Calculated properties

Ru4Zn3Sn (I4/mmm)
functional: LDA
volume: 13.6 Å³/atom

CoPt6Sn (P4/mmm), +1% biaxial strain in the (001) plane
functional: PET-OMat-S (machine-learned potential)
volume: 15.8 Å³/atom

monoclinic C2H12Ga2N2 (P21/c), external pressure of 1.5 GPa
functional: rVV10
volume: 8.6 Å³/atom

TaPt2Al5 (I4/mmm)
functional: EAM (force field)
remark: doubtful: it relaxed to a cell whose proportions differ from the given one's by over 8%
volume: 15.9 Å³/atom

monoclinic GaNbO4 (gallium niobate) (C2/m), +0.75% [100] uniaxial strain
functional: r2SCAN
volume: 12.5 Å³/atom
experiment: unstrained GaNbO4 (C2): volume = 12.59 Å³/atom (diffraction)

cubic Ga1 Mn1 Ni1 Pt1 (F-43m), external pressure of 4 GPa
functional: PET-OMat-S (machine-learned potential)
volume: 13.4 Å³/atom

Sn2PN3 (P21)
functional: r2SCAN
volume: 13.5 Å³/atom

rhombohedral Ca3 N8 Na1 Ta4 (R-3m), +1.5% [11-20] uniaxial strain
functional: PET-OMat-S (machine-learned potential)
volume: 12.2 Å³/atom

cubic Ir1 Mg1 Ru1 Ta1 (F-43m)
functional: HSE06
volume: 15.0 Å³/atom

PtCuGaAl (F-43m)
functional: SCAN
volume: 13.5 Å³/atom

Hf2CSe MAX phase
functional: OFR2
volume: 15.6 Å³/atom

tetragonal Sc2Ge2O7 (scandium pyrogermanate) (P43212)
functional: r2SCAN
volume: 11.5 Å³/atom

orthorhombic Cu1 Ir1 Mg1 Zn1 (Pmmm)
functional: optPBE-vdW
volume: 14.4 Å³/atom

triclinic C10H6S2 (P-1)
functional: HSE06+D3
volume: 11.6 Å³/atom
experiment: volume = 11.80 Å³/atom (298 K, diffraction)

tetragonal Au1 Cu1 Ga2 La1 (I-4m2)
functional: r²SCAN+SOC
volume: 19.7 Å³/atom

CdP2 (Pna21), at 2 GPa
functional: r2SCAN
volume: 22.7 Å³/atom
experiment: CdP2 (Pna21) at ambient pressure: volume = 23.07 Å³/atom (diffraction)

monoclinic Ag2 S8 Ti1 Y2 Zr1 (C2/m)
functional: PBEsol
volume: 21.9 Å³/atom

hexagonal Hf2Se (dihafnium selenide) (P63/mmc)
functional: r²SCAN+SOC
volume: 20.8 Å³/atom

hexagonal C2 Ga1 W3 (P63/mmc), external pressure of 4 GPa
functional: PBEsol
volume: 12.0 Å³/atom

Hf2Zr2N3 (R3m), -1.6% uniaxial strain along [0001]
functional: PBEsol
volume: 13.1 Å³/atom

hexagonal BI3 (boron triiodide) (P63/m), external pressure of 8 GPa
functional: r²SCAN+D3(BJ)
volume: 27.3 Å³/atom
experiment: BI3 (P63/m) at ambient pressure: volume = 38.48 Å³/atom (diffraction)

FeSbSe (P21/c)
functional: PBEsol
volume: 17.5 Å³/atom

trigonal Ce1 Mg1 Ni2 P2 (P-3m1)
functional: PET-OMat-S (machine-learned potential)
volume: 15.6 Å³/atom

SnGeO4 (Cmmm)
functional: r2SCAN
volume: 10.7 Å³/atom

BaPb2GaO4F (I4/mcm)
functional: HSE06
volume: 15.6 Å³/atom

trigonal Br1 Cs1 O6 Pd1 (P312), +1.5% isotropic strain within the (11-20) plane
functional: HSE06
volume: 16.7 Å³/atom

orthorhombic As2 Ga1 In3 Sb2 (Fmm2), -0.75% isotropic strain within the (001) plane
functional: PBEsol
volume: 29.4 Å³/atom

TaIrCo4 (F-43m), +1.5% biaxial strain in the (001) plane
functional: PBEsol
volume: 12.1 Å³/atom

MgCu2I4 (I-42m)
functional: MACE-MPA-0+D3(BJ) (machine-learned potential)
volume: 31.2 Å³/atom

IrCo8 (I4/mmm)
functional: r2SCAN
volume: 11.4 Å³/atom

triclinic As1 P1 Sb2 Si2 Zn2 (P1), P1 ordered phase, 67% dissimilar pairs
functional: HSE06
volume: 23.6 Å³/atom

orthorhombic Al1 Ga2 In2 N5 (Immm)
functional: PBEsol
volume: 10.6 Å³/atom